| Formula | Space group | Case | Method | Remark | Result | lab value |
|---|---|---|---|---|---|---|
| wurtzite GaN | - | Zn_i center, electrically neutral | GGA-PBEsol | - | dNN(Zn–N) 1.99 Å; Zn–N stretching force constant for the nearest N atom 7.4 eV/Å²; interatomic distance r(Zn–N) to the 2nd through 3rd closest N atoms 2.16 Å; Zn–N stretching force constant for the 2nd to 3rd nearest N atoms 2.6 eV/Å²; dNN(Zn–Ga) 2.20 Å; Zn–Ga stretching force constant for the nearest Ga atom 12.3 eV/Å² | - |
| amorphous oxide of In and Ga in the atomic ratio 2:1 | - | O atom (bonded to 1 In and 3 Ga; 2.87 Å from the defect) at an O vacancy (charge 0; the missing O was bonded to 1 In and 2 Ga; nearest metals Ga at 1.7 Å, Ga at 2.0 Å, In at 2.4 Å, In at 2.9 Å and Ga at 3.7 Å) | HSE06 on r2SCAN geometries | such values missed their lab check; a learned potential made the glass; it may ionize in a larger cell | electric quadrupole coupling constant C_Q of the O-17 nucleus 2.23 MHz | - |
| bare monoclinic HfO2(-111) | - | one impact of a neutral 25 eV O atom, incident along the normal, on a line that passes 0.80 Å from O 1.2 Å below the top and 1.59 Å from Hf 1.2 Å below the top, slab at 0 K | RPBE on r2SCAN geometries | not checked against measurements; one trajectory, not a mean | post-impact energy change, relaxed slab holding the O plus departed species at rest, referenced to the pristine slab plus free projectile -1.48 eV | - |
| cubic RhAl | Pm-3m, #221 | - | PBEsol on r2SCAN geometries | - | formation energy from the elements -1.09 eV atom⁻¹ | formation enthalpy = -212.7 kJ/mol (powder, direct synthesis calorimetry) |